Calculated properties

r2SCAN predicts that LuScAs2O8 (I-4m2) has an electron band mass of 0.52 m_e.
LDA gives RuGa2 (I4/mmm) (remark: doubtful: it includes the strain energy of another functional's geometry) a formation energy per atom of -0.35 eV/atom. As measured, RuGa2 (Fddd) has a formation enthalpy of -123 kJ/mol, or -0.4249 eV/atom (powder, high-temperature direct synthesis calorimetry).
r2SCAN gives Pt2Cu5Ni (I4/mmm) (biaxially strained by -1% in the (100) plane) a lowest ω_opt(Γ) (< 0 if imaginary) of 66.74 cm^-1.
PET-MAD-S 1.6 (machine-learned potential) gives Ru2Rh4In5Ga (I4mm) (+3% uniaxial strain along [110]) (remark: without LO-TO splitting) a highest Γ-point phonon frequency of 227 cm^-1.
r2SCAN predicts that Hf3ZrCN3 (Pmm2) has an electrical resistivity at 300 K of 15.7 μΩ·cm.
r2SCAN predicts that Ti2CN (P6_3/mmc) has a calculated energy band gap of 0.00 eV.
SCAN0 gives Lu2BiSbO6 (R3) (biaxially strained by -0.5% in the (0001) plane) a calculated energy band gap of 4.89 eV.
PBEsol predicts that BaNa2Y (P4/mmm) has a density of states within about 0.2 eV of the Fermi energy of 1.479 states/eV per atom, a C11 of 22.79 GPa, a C12 of 1.70 GPa, a C13 of 11.79 GPa, a C33 of 18.75 GPa and a C44 of 7.43 GPa.
PBEsol+D3(BJ) gives MgGa2Se4 (P-42m) a volume per atom of 23.9 Å^3/atom.
PBEsol gives Zn6SeTe5 (Pmm2) an electron band mass of 0.09 m_e.
r2SCAN+rVV10 gives Ti2SSeTe2 (P3m1) (-2.4% biaxial strain in the (0001) plane) an ε⊥ (normal to the (0001) plane) of 1.284 %.
HSE06 gives Pb2SiC (P3m1) a volume per atom of 21.1 Å^3/atom.